DFT results

Sr2TiPbO6 (I4/m)
functional: vdW-DF2
remark: doubtful: it includes the strain energy of another functional's geometry
ΔHf: -2.64 eV atom⁻¹

cobalt monosilicide (CoSi) (F-43m, #216)
functional: GGA-PBE
V/N: 16.6 Å^3/atom

Cu3Se2 (P-421m)
functional: PET-OMat-S (machine-learned potential)
V/N: 17.7 Å^3/atom
lab value: volume 17.54 Å³/atom (diffraction)

LuTaO4 (P2/c)
functional: GGA-PBE
cell parameter a: 5.034 Å
lattice parameter b: 5.772 Å
c-axis length: 5.262 Å
D_calc: 9.139 g/cm^3
avg. NN distance rNN: 1.982 Å
lab value: a = 5.237, b = 5.424, c = 5.058 Å (M'-type fergusonite, P2/a, ceramic, P2/a setting, powder XRD, on the paper's own axes); LuTaO4 (phase not stated): density 9.75 g/cm³

Al3P2As (I-4m2, #119)
functional: rev-vdW-DF2
harmonic average of the effective mass of holes over crystal directions: 0.308 mₑ
isotropic shear modulus μ (Hill approximation): 44.72 GPa
E_VRH: 112.6 GPa
C11: 146.6 GPa
C12: 29.60 GPa

cesium thallium trichloride (CsTlCl3) (Fm-3m, #225)
functional: DFT-LDA
remark: doubtful: the gap is so narrow that the bands may be inverted
average electron effective mass: 0.19 mₑ

Mo3TiTe8 (P-6m2, #187)
functional: r²SCAN+rVV10
V/N: 26.2 Å^3/atom

diamond-cubic Ge (Fd-3m)
functional: PBE0
computed smallest direct gap: 0.751 eV

InYN2 (R-3m, #166)
functional: PW91
ΔHf: -0.95 eV atom⁻¹

PtTaS3Se, 2D sheet
functional: GGA-PBEsol
remark: doubtful
vacuum work function: 4.98 eV

CsCl-type rubidium bromide (Pm-3m, #221)
functional: GGA-PBEsol
E − E_rocksalt: 27.19 meV atom⁻¹

BaMnO2 (R-3m)
functional: PET-OMat-S (machine-learned potential)
V/N: 16.1 Å^3/atom

LiIrSc2 (Fm-3m)
functional: SevenNet-0 (machine-learned potential)
remark: without LO-TO splitting
maximum zone-center phonon frequency (no LO-TO splitting): 325 cm^-1

AlPtRhFe (Pmmm, #47)
functional: PET-OMat-S (machine-learned potential)
V/N: 14.0 Å^3/atom

Hg2ClI (I4mm), +3% uniaxial strain along [110]
functional: GLLB-SC
computed VBM–CBM gap: 2.82 eV

zinc(II) sulfate (ZnSO4) (F-43m, #216)
functional: PET-OMAD-S (machine-learned potential)
V/N: 19.7 Å^3/atom
lab value: ZnSO4 (Pnma): volume 11.55 Å³/atom (diffraction)

Zn4SnSiO8 (I-4)
functional: GGA-PBE
average electron effective mass: 0.26 mₑ

MoW2N3 (P3m1, #156), -2% equibiaxial strain in (0001)
functional: PET-MAD-S 1.6 (machine-learned potential)
V/N: 11.6 Å^3/atom

ordered InTe0.5Se0.5 (R3m, #160)
functional: rVV10
bulk modulus B0: 26 GPa

CrVO4-type PVO4 (Cmcm, #63), uniaxial ε_[100] = -3.6%, ε⊥ = 0
functional: GGA-PBEsol
remark: not the ground state
magnetic moment: 0.33 μ_B/atom

CuCo7 (C2/m, #12)
functional: GGA-PBEsol
ΔHf: 0.07 eV atom⁻¹

NbHf2TiS8 (Cmm2, #35)
functional: DFT-LDA
density of states within about 0.4 eV of the Fermi energy: 0.431 states/eV per atom

GeBiSbTe4, 2D sheet
functional: WC
remark: doubtful
ionisation energy: 4.67 eV

PbHgOs4 (P-6m2, #187)
functional: GGA-PBEsol
density of states within about 0.2 eV of the Fermi energy: 1.242 states/eV per atom
spin polarization around the Fermi energy: 3.33 %
highest spin moment of any atom: 0.613 μ_B

Sr2NI (R-3m)
functional: GGA-PBE
static dielectric constant κ: 16.5

Hf2Zr2GeO10 (R-3m)
functional: GGA-PBEsol
ΔHf: -2.99 eV atom⁻¹

Al2InN3 (I-4m2, #119), fixed GaAl2N3 cell
functional: PET-MAD-S 1.6 (machine-learned potential)
lowest optical-branch frequency at the BZ center (negative for an imaginary mode): 157.5 cm^-1

dicalcium stannate (Ca2SnO4) (Pbam, #55)
functional: GGA-PBE
lowest optical-branch frequency at the BZ center (negative for an imaginary mode): 98.47 cm^-1
orientationally averaged electronic relative permittivity εr,∞: 3.958
static refractive index n(0) averaged over directions: 1.990

Sc2LuLaO6 (R3, #146)
functional: GGA-PBEsol
average electron effective mass: 1.53 mₑ

Ru3FeNi4 (R-3m, #166)
functional: GGA-PBE
computed VBM–CBM gap: 0.00 eV

BNT (NaBiTi2O6) (P4/mmm, #123)
functional: PBE+U
remark: doubtful
harmonic average of the effective mass of holes over crystal directions: 1.496 mₑ

lanthanum oxide iodide (LaOI) (P4/nmm, #129)
functional: MACE-MPA-0+D3(BJ) (machine-learned potential)
V/N: 25.3 Å^3/atom
lab value: volume 26.12 Å³/atom (diffraction)